DFT results

Task: estimate the DFT (r2SCAN) result for Cu3IBr2 (P-3m1, no. 164).
Answer: atomic volume 20.6 Å³/atom

Q: What does revPBE give for α-Fe?
A: The atomic volume is 11.6 Å³/atom.
In experiments on Fe (Im-3m), the volume is 11.78 Å³/atom (diffraction).

Task: estimate the DFT (PBE) result for CaSrHf2O6 (P4/mmm) (at 3 GPa).
Answer: atomic volume 13.7 Å³/atom

Q: What does r²SCAN+rVV10 give for GaP (P63/mmc) (at 1.5 GPa)?
A: The atomic volume is 22.8 Å³/atom.
Experimentally, GaP (F-43m) at ambient pressure has a volume of 20.24 Å³/atom (diffraction).

Q: What does PET-OMAD-S (machine-learned potential) give for Sn4Ge9Si3 (P3m1) (-1.5% uniaxial strain along [0001])?
A: The atomic volume is 24.8 Å³/atom.

Task: estimate the CHGNet 0.3.0 (machine-learned potential) result for anatase HfO2 (I41/amd).
Answer: atomic volume 14.2 Å³/atom
Experimentally, HfO2 (P21/c) has a volume of 11.53 Å³/atom (diffraction).

Q: What does DFT (LDA) give for TaTiCSi (R3m)?
A: The atomic volume is 13.0 Å³/atom.

Task: estimate the DFT (PBE) result for ordered Sn0.75Si0.25O2 (Immm, no. 71).
Answer: atomic volume 11.6 Å³/atom

Task: estimate the PET-OMat-S (machine-learned potential) result for ordered AlAs0.5Sb0.5 (P3m1, no. 156) (-3% biaxial strain in the (0001) plane).
Answer: atomic volume 25.6 Å³/atom

Task: estimate the DFT (PBEsol) result for BeGeSb2 (P3m1, no. 156).
Answer: atomic volume 25.0 Å³/atom

Q: What does EAM (force field) give for PdNi3 (Pmmm, no. 47)?
A: The atomic volume is 12.0 Å³/atom.

Task: estimate the DFT (r2SCAN) result for Sr6CN2Se (P4/mmm, no. 123).
Answer: atomic volume 25.2 Å³/atom

Task: estimate the GFN1-xTB (tight binding) result for TiO2-II (Pbcn) (-1.5% biaxial strain in the (100) plane).
Answer: atomic volume 9.0 Å³/atom
As measured, unstrained TiO2 (P42/mnm) has a volume of 10.39 Å³/atom (diffraction).

Task: estimate the EAM (force field) result for AgCu11Al4 (P-4m2, no. 115) (remark: doubtful: it relaxed to a cell whose proportions differ from the given one's by over 8%).
Answer: atomic volume 13.7 Å³/atom

Q: What does r²SCAN+D3(BJ) give for GaBNAs (P-6m2, no. 187) (at 1.5 GPa)?
A: The atomic volume is 16.4 Å³/atom.

Task: estimate the DFT (PBE) result for ZrRuCoSi2 (I-4m2, no. 119).
Answer: atomic volume 14.7 Å³/atom

Q: What does DFT (PBE) give for SrPbZrRuO6 (Pmmm, no. 47)?
A: The atomic volume is 13.5 Å³/atom.

Task: estimate the DFT (r2SCAN) result for Sr2CdSn3O9 (P4/mmm, no. 123) (at 4.5 GPa).
Answer: atomic volume 12.9 Å³/atom

Q: What does DFT (LDA) give for ScTe (Fm-3m)?
A: The atomic volume is 23.8 Å³/atom.
In the lab, ScTe (P63/mmc) shows a volume of 24.71 Å³/atom (293 K, diffraction).

Q: What does PET-MAD-S 1.6 (machine-learned potential) give for ordered Al0.5Ga0.5P0.5As0.25Sb0.25 (Cm, no. 8) (-1% biaxial strain in the (100) plane)?
A: The atomic volume is 22.7 Å³/atom.

Q: What does DFT (r2SCAN) give for lanarkite-type Pb2MoO5?
A: The atomic volume is 17.5 Å³/atom.
As measured, it has a volume of 16.98 Å³/atom (diffraction).

Task: estimate the SevenNet-l3i5 (machine-learned potential) result for Rb2CsScF6 (I4/m, no. 87).
Answer: atomic volume 21.6 Å³/atom

Task: estimate the PET-MAD-S 1.6 (machine-learned potential) result for rock-salt TaC (Fm-3m, no. 225) (-1% uniaxial strain along [111]).
Answer: atomic volume 11.1 Å³/atom
Measurements on unstrained TaC (Fm-3m) find a volume of 11.04 Å³/atom (diffraction).

Q: What does rigid-ion Morse (force field) give for anatase-type ZrO2 (I41/amd) (-1% biaxial strain in the (001) plane)?
A: The atomic volume is 14.1 Å³/atom.
Experimentally, unstrained ZrO2 (P21/c) has a volume of 11.74 Å³/atom (diffraction).

Task: estimate the DFT (PBE) result for Pb3ZrTi2O9 (Cmm2).
Answer: atomic volume 14.3 Å³/atom

Q: What does MACE-MPA-0 (machine-learned potential) give for ordered Cs0.5Rb0.5I (P-3m1, no. 164)?
A: The atomic volume is 56.5 Å³/atom.

Task: estimate the PET-OMat-S (machine-learned potential) result for TbCo2Ni3 (Cmmm, no. 65) (-1% biaxial strain in the (100) plane).
Answer: atomic volume 13.4 Å³/atom

Q: What does DFT (PBEsol) give for tetragonal BaFe2As2 (-0.8% uniaxial strain along [001])?
A: The atomic volume is 18.7 Å³/atom.
As measured, unstrained BaFe2As2 (I4/mmm) has a volume of 20.43 Å³/atom (293 K, diffraction).

Task: estimate the PET-OMat-S (machine-learned potential) result for LiAg2H6 (P321, no. 150).
Answer: atomic volume 9.2 Å³/atom

Q: What does DFT (r2SCAN) give for ordered PbGe0.25Sn0.75 (P2, no. 3) (+1% uniaxial strain along [001])?
A: The atomic volume is 36.9 Å³/atom.

Task: estimate the DFT (PBE) result for Cu2NiSe3 (P-6m2).
Answer: atomic volume 19.9 Å³/atom

Task: estimate the PET-OMat-S (machine-learned potential) result for PtCoOSe (R3m, no. 160).
Answer: atomic volume 15.1 Å³/atom